DFT results

r2SCAN+SOC run on Ir2Sn3 (110) (#15), 10.3 Å thick film finished: workfunction = 4.52 eV
r2SCAN+SOC run on TiZnGa (#187), neutral antisite Ga on the Zn sublattice (GaZn), periodic cell with 36 atoms finished: electronic DOS in a window of about ±0.4 eV centered on the Fermi energy = 0.430 states/eV per atom
HSE run on Mg2YPd5 (#139), In replacing Mg (InMg), on 1 of 8 sublattice sites finished: substitution energy = 0.10 eV
HISS+SOC run on marcasite-type platinum dibismuthide (110), 8.6 Å thick film finished: theoretical energy band gap = 0.00 eV [measured: bulk PtBi2 (β, Pa-3): band gap 0 eV (a metal, no gap)]
HSE12s+SOC run on Zr3AlS (#63), Hf replacing Zr (HfZr) (15-fold site), on 1 of 18 sublattice sites finished: electronic DOS in a window of about ±0.4 eV centered on the Fermi energy = 0.541 states/eV per atom
HLE17 run on α-cristobalite silica, Ir replacing Si (IrSi), on 1 of 8 sublattice sites finished: total spin magnetic moment of the cell = 3 μ_B, maximum site-projected spin moment = 1.797 μ_B
HSE run on BaCu2GeS3Se (#1) finished: theoretical largest gap near EF = 1.871 eV, theoretical HOMO-LUMO energy gap ΔEHL = 1.871 eV
HSE run on SrMg5P4 (11-20) (#164), 6.3 Å thick film finished: E_vac − E_VBM = 4.79 eV
AK13 run on barium metaniobate (#12), neutral Cu at an interstitial site (Cu(i)), periodic cell with 27 atoms finished: total spin magnetic moment of the cell = 1 μ_B, maximum site-projected spin moment = 0.561 μ_B
BEEF-vdW run on HfZrTaSe6 (R3), sheet, 1 layer finished: workfunction = 5.20 eV
HSE run on LiYS2 (I41/amd), neutral Y-on-Li antisite, 32-atom cell, from the pure elements (remark: doubtful: it includes the strain energy of another functional's geometry) finished: defect formation energy = -0.56 eV
mBEEF run on tantalum pentoxide (#65), Sb replacing Ta (SbTa), on 1 of 8 sublattice sites finished: theoretical largest gap near EF = 2.736 eV, theoretical HOMO-LUMO energy gap ΔEHL = 2.736 eV [measured: undoped Ta2O5 (Amm2): band gap 4.0 eV (powder, diffuse reflectance)]
DFT-LDA run on ZrPd14In (#123), neutral Pd vacancy (VPd) (site 1 of 5), periodic cell with 32 atoms finished: electronic DOS in a window of about ±0.4 eV centered on the Fermi energy = 1.088 states/eV per atom
GAM run on manganese antimonate (#162) finished: maximum site-projected spin moment = 4.625 μ_B [measured: MnSb2O6 (P321): ordered moment 4.6 μB (for Mn, at 2.6 K, by neutron diffraction, on a powder)]
rMS-RPBEl run on Ta5Nb2C7 (#166), B replacing C (BC) (site 2 of 4), 4.76% B substitution finished: electronic DOS in a window of about ±0.4 eV centered on the Fermi energy = 0.319 states/eV per atom
HSE run on ordered Ba0.5Sr0.5FeRhP2 (#21) finished: formation energy from the elements = -0.74 eV/atom
GGA-PBEsol run on Ba3Cu6Si2Ge (#12) finished: electronic DOS in a window of about ±0.4 eV centered on the Fermi energy = 0.439 states/eV per atom, ω_max(Γ) of the simulation cell = 340.5 1/cm, excess enthalpy over a mechanical mixture of R-3m BaCu2Si and R-3m BaCu2Ge = 0.696 meV per atom
TM run on MgZr2N (R3m) finished: electronic DOS in a window of about ±0.2 eV centered on the Fermi energy = 0.656 states/eV per atom, average Fermi velocity = 3.325 10⁵ m/s
SevenNet-0+D3(BJ) (machine-learned potential) run on SnPtSe4 (#164), neutral Se vacancy (VSe) (site 1 of 4), 48-atom supercell, elemental reference states finished: defect formation energy = 0.95 eV
r²SCAN run on LaY3Cu4S4Te4 (#1) finished: bulk modulus B = 67 GPa
rev-vdW-DF2 run on HfMn4As2 (#136) (remark: doubtful) finished: magnetization M = 0.07 μB per atom
HSE run on ordered Sn0.5Ge0.5S0.25Te0.75 (#8) (remark: doubtful: the result may have an error that comes from the set-up or the analysis) finished: median optical transition energy E_med = 1.719 eV
BEEF-vdW run on tricopper silicide (0001) (#194), 4.1 Å thick film finished: workfunction = 4.82 eV
r²SCAN run on Sr2OTe (100) (#63), 10.6 Å thick film finished: conduction band minimum below the vacuum level = 1.91 eV